Simulation summary

Q: What does r²SCAN give for SnWO5 in Pm (+0.75% biaxial strain in the (010) plane)?
A: The total energy per atom referenced to zero strain is 1.327 meV/atom and the average in-plane stress (tensile positive) is 2.459 GPa.

Task: estimate the CHGNet 0.3.0 (machine-learned potential) result for Ru2Cu3 in R-3m.
Answer: atomic volume 13 Å^3/atom

Q: What does LDA give for NbFeSb in F-43m?
A: The atomic volume is 17 Å^3/atom.

Q: What does MACE-MPA-0 (machine-learned potential) give for ordered PtPdGe0.5Si1.5 in Pm (remark: without LO-TO splitting)?
A: The highest optical phonon frequency at Γ is 340 1/cm.

Task: estimate the GGA-PBE result for Ga3Ge2 in P4/mbm.
Answer: atomic volume 20 Å^3/atom

Q: What does GGA-PBE give for CdMg2Se3 in P-3m1 (remark: without LO-TO splitting)?
A: The highest optical phonon frequency at Γ is 301 1/cm.

Q: What does GGA-PBEsol give for BaNb3O6 in R3m (+1% uniaxial strain along [0001])?
A: The atomic volume is 12 Å^3/atom.
Experiment gives unstrained BaNb3O6 (R3m) a volume of 13.19 Å³/atom (diffraction).

Q: What does optB88-vdW give for ordered Ba0.5Ca0.5Si2 in P2/m (remark: doubtful: it includes the strain energy of another functional's geometry)?
A: The formation enthalpy is -0.4 eV/atom.

Q: What does PET-OMAD-S (machine-learned potential) give for Ti2HfMoC4 in C2/m?
A: The bulk elastic modulus is 249 GPa.

Task: estimate the GGA-PBEsol result for ordered Ge0.25Si0.75O2 in Pmm2.
Answer: formation enthalpy -2.5 eV/atom

Q: What does r2SCAN+D3(BJ) give for ordered SnS1.5Se0.5 in P3m1?
A: The electron effective mass is 0.38 m₀.

Q: What does GGA-PBEsol give for Ba2TiPbO6 in Fm-3m?
A: The ν_VRH is 0.258, the longitudinal sound speed in the polycrystalline material is 5.924 km/s, the transverse elastic wave velocity in the polycrystal is 3.384 km/s and the θ_D^el is 465.1 K.

Task: estimate the AM05 result for Ni3Fe in Fm-3m.
Answer: average v_F 2.541 10⁵ m/s and maximum atom-resolved spin moment 2.771 μB
Measurements on Ni3Fe (Pm-3m) find an ordered moment of 2.75 μB (for Fe, neutron diffraction).

Q: What does PET-OMat-S (machine-learned potential) give for In2VCS in P-6m2?
A: The C44 is 8.54 GPa.

Q: What does GGA-PBEsol give for TiIn in P4/mmm (on the lattice of TiAl)?
A: The density of electronic states g(E) within roughly 0.2 eV on either side of the Fermi level is 0.711 states/eV per atom and the average v_F is 3.899 10⁵ m/s.

Q: What does GGA-PBEsol give for Ca6SnSiN2 in Fm-3m?
A: The lowest zone-center optical phonon frequency (negative if imaginary) is 65.52 1/cm.

Task: estimate the PET-OMat-S (machine-learned potential) result for CrTiNbN3 in P3m1 (-3% biaxial strain in the (0001) plane).
Answer: atomic volume 10 Å^3/atom

Q: What does GGA-PBE give for TaMo5N6 in C2/m (at 6 GPa)?
A: The computed energy gap is 0.0 eV.

Task: estimate the r²SCAN result for ordered Ta0.5Nb0.5TiSi2 in Pmmm (at 2.5 GPa).
Answer: atomic volume 15 Å^3/atom

Q: What does MACE-MPA-0 (machine-learned potential) give for Ta3NbRu4 in Pmmm (at 3 GPa)?
A: The atomic volume is 16 Å^3/atom.

Q: What does r²SCAN give for BiOBr in Pnma?
A: The longest Bi–neighbour distance in the first coordination sphere is 2.253 Å.

Task: estimate the vdW-DF-C09 result for Cd5S4Se in R3m (at 4 GPa).
Answer: directional harmonic mean hole mass ⟨1/m_h*⟩⁻¹ 0.332 m₀

Q: What does r²SCAN give for ordered Hf0.125Ti0.875Si in Pm (-2.4% uniaxial strain along [100])?
A: The density of electronic states g(E) within roughly 0.4 eV on either side of the Fermi level is 0.353 states/eV per atom, the total energy per atom referenced to zero strain is 7.715 meV/atom and the applied uniaxial stress (σ > 0 for tension) is -6.941 GPa.

Task: estimate the GGA-PBEsol result for Ta2Ru2NiCo3 in C2/m.
Answer: theoretical density 13.13 g/cm3, ⟨d_NN⟩ 2.611 Å, lattice parameter a 9.025 Å, b-axis lattice constant 5.257 Å, c 5.226 Å and conventional unit-cell parameter β 125.3 degrees